{"formula": "Ba3P2O2S6", "sg": "P-3m1", "xc": "DFT-PBEsol", "volume [Å³ per atom]": 23.5}
{"formula": "NbTi2CrN4", "sg": "R3m", "xc": "DFT-r2SCAN", "density of states within about 0.2 eV of the Fermi level [states/eV per atom]": 0.392, "spin polarisation near the Fermi level [%]": 4.09, "largest spin moment on one atom [μB]": 2.666}
{"formula": "UKCsBr6", "sg": "F-43m", "case": "biaxially strained by +1.5% in the (111) plane", "xc": "SevenNet-l3i5 (machine-learned potential)", "volume [Å³ per atom]": 41.2}
{"formula": "CdCoMn2", "sg": "F-43m", "xc": "DFT-PBEsol", "remark": "not the ground state; doubtful", "density of states within about 0.2 eV of the Fermi level [states/eV per atom]": 1.014, "spin polarisation near the Fermi level [%]": 3.12}
{"formula": "2H-Au", "xc": "PET-OMat-S (machine-learned potential)", "remark": "without LO-TO splitting", "top optical phonon [cm⁻¹]": 135}
{"formula": "A-type Gd2O3", "case": "biaxially strained by +1.6% in the (11-20) plane", "xc": "PBEsol+SOC", "computed band gap [eV]": 2.86, "measured": "unstrained Gd2O3 (Ia-3): band gap 5.5 eV"}
{"formula": "Cs2NiBrCl5", "sg": "I4mm", "xc": "DFT-HSE06", "computed smallest direct gap [eV]": 1.853}
{"formula": "Cd3Ag2Y2", "sg": "C2/m", "xc": "r2SCAN+rVV10", "density of states within about 0.2 eV of the Fermi level [states/eV per atom]": 0.585}
{"formula": "SnGeBi4Te8", "sg": "C2/m", "xc": "r2SCAN+rVV10", "remark": "doubtful", "hole mass (harmonic mean over directions) [m_e]": 0.380}
{"formula": "HBr", "sg": "I4mm", "xc": "DFT (LDA)", "energy relative to the Cmc21 structure [meV/atom]": 85.85}
{"formula": "C16H24Br4CuN2", "sg": "C2", "case": "keeping the C16H24Cl4CuN2 lattice", "xc": "r2SCAN+D3(BJ)", "remark": "doubtful", "hole mass (harmonic mean over directions) [m_e]": 4.519}
{"formula": "WBi2O6", "sg": "C2/m", "xc": "PET-OMAD-S (machine-learned potential)", "volume [Å³ per atom]": 13.8, "measured": "volume 14.40 Å³/atom (diffraction)"}
{"formula": "Ga4Pd2Sc", "sg": "R-3m", "case": "+1% axial strain in the [11-20] direction", "xc": "DFT-PBEsol", "density of states within about 0.2 eV of the Fermi level [states/eV per atom]": 0.329, "energy relative to the unstrained cell [meV/atom]": 0.567, "uniaxial stress, positive in tension [GPa]": 1.125}
{"formula": "Al3Cr4Hf", "sg": "P4/mmm", "xc": "DFT-HSE06", "remark": "doubtful: it relaxed to a cell whose proportions differ from the given one's by over 8%", "transverse speed of sound in a polycrystal [km/s]": 3.526, "elastic Debye temperature [K]": 460.6}
{"formula": "In5PAs3Sb", "sg": "Imm2", "xc": "optB86b-vdW", "remark": "doubtful: it includes the strain energy of another functional's geometry", "energy of formation [eV per atom]": -0.14}
{"formula": "Pd9CoFe2", "sg": "P4/mmm", "case": "+2.25% shear, axes [001] and [100]", "xc": "optPBE-vdW", "computed band gap [eV]": 0.00}
{"formula": "PtPdGe", "sg": "P63mc", "xc": "AM05", "energy of formation [eV per atom]": -0.49}
{"formula": "ReCaF6", "sg": "R-3", "case": "-0.8% axial strain in the [0001] direction", "xc": "B1WC", "net moment [μB per atom]": 0.38}
{"formula": "CsTmS2", "sg": "R-3m", "case": "-1% biaxial strain in the (0001) plane", "xc": "DFT-PBEsol", "strain normal to the (0001) plane [%]": 0.666}
{"formula": "Zr2Hf2S5Se3", "sg": "Pm", "case": "+4.5% shear, axes [100] and [010]", "xc": "r2SCANh", "computed band gap [eV]": 1.18}
{"formula": "TaAsP", "sg": "P2/c", "case": "+1.6% uniaxial strain along [010], other dimensions held", "xc": "DFT-r2SCAN", "mean distance to the nearest neighbour [Å]": 2.525, "shortest distance from P to its first shell of neighbours [Å]": 2.250, "longest distance from P to its first shell of neighbours [Å]": 3.002}
{"formula": "ZnCuLaGe2", "sg": "I-4m2", "xc": "vdW-DF-C09", "density of states within about 0.2 eV of the Fermi level [states/eV per atom]": 0.433}
{"formula": "C4H8N3O4P", "sg": "P1", "xc": "HSE06+D3", "computed smallest direct gap [eV]": 4.693}
{"formula": "BiOF", "sg": "R-3m", "xc": "DFT-HSE06", "computed smallest direct gap [eV]": 4.517, "measured": "BiOF (P4/nmm): band gap 3.64 eV"}
{"formula": "Rh5Hf", "sg": "Cmmm", "case": "biaxially strained by +3% in the (100) plane", "xc": "DFT-r2SCAN", "density of states within about 0.2 eV of the Fermi level [states/eV per atom]": 1.086, "mean in-plane stress, positive in tension [GPa]": 9.026}
{"formula": "hcp Ru", "sg": "P63/mmc", "case": "+1.6% biaxial strain in the (0001) plane, other dimensions held", "xc": "DFT-r2SCAN", "density of states within about 0.2 eV of the Fermi level [states/eV per atom]": 0.799, "mean Fermi velocity [10⁵ m/s]": 6.860, "energy relative to the unstrained cell [meV/atom]": 15.80, "mean in-plane stress, positive in tension [GPa]": 11.55}
{"formula": "Pt10SnTiP2", "sg": "I4/mmm", "xc": "DFT-PBEsol", "energy of formation [eV per atom]": -0.55}
{"formula": "Al4Co3Pt", "sg": "P4/mmm", "xc": "DFT-r2SCAN", "density of states within about 0.2 eV of the Fermi level [states/eV per atom]": 0.289, "shear modulus (Hill average) [GPa]": 119.1, "Young's modulus (Hill average) [GPa]": 298.5, "elastic constant C11 [GPa]": 383.4, "elastic constant C12 [GPa]": 82.57, "elastic constant C13 [GPa]": 149.5}
{"formula": "Ge3Pb6C", "sg": "R3m", "xc": "PET-OMAD-S (machine-learned potential)", "energy of formation [eV per atom]": 0.60}
{"formula": "Cd5MgSe6", "sg": "P-62m", "xc": "vdW-DF-cx", "volume [Å³ per atom]": 27.1}
{"formula": "SnS", "sg": "P21/m", "case": "biaxially strained by +3% in the (010) plane", "xc": "DFT-HSE06", "longest distance from S to its first shell of neighbours [Å]": 3.383, "strain normal to the (010) plane [%]": -1.373}
{"formula": "PbH3BrClF", "sg": "Pnma", "case": "at 4 GPa", "xc": "HSE06+D3(BJ)", "volume [Å³ per atom]": 15.5}